Measurements on SSeSn (alloy, P-3m1) find a band gap of 1.59 eV (nanostructure, diffuse reflectance).
Task: estimate the PBE+D3(BJ) result for Janus SSeSn.
Answer: calculated energy gap 0.75 eV

Experiment gives bulk NOTa (P21/c) a band gap of 2.4 eV (powder, metal-loaded photocatalyst).
Task: estimate the AM05 result for beta-NOTa(001) [P21/c] (film thickness 10.2 Å).
Answer: calculated energy gap 1.76 eV

Task: estimate the HSE06@PBE result for orthorhombic Li3PS2Se2(110) [Fmm2] (film thickness 5.8 Å) (remark: doubtful: the step to a band edge, which was taken from another method's bands, may not hold here).
Answer: calculated energy gap 3.28 eV

Task: estimate the PBE result for tetragonal ordered W0.75Mo0.25O3 [P4/mmm].
Answer: calculated energy gap 0.29 eV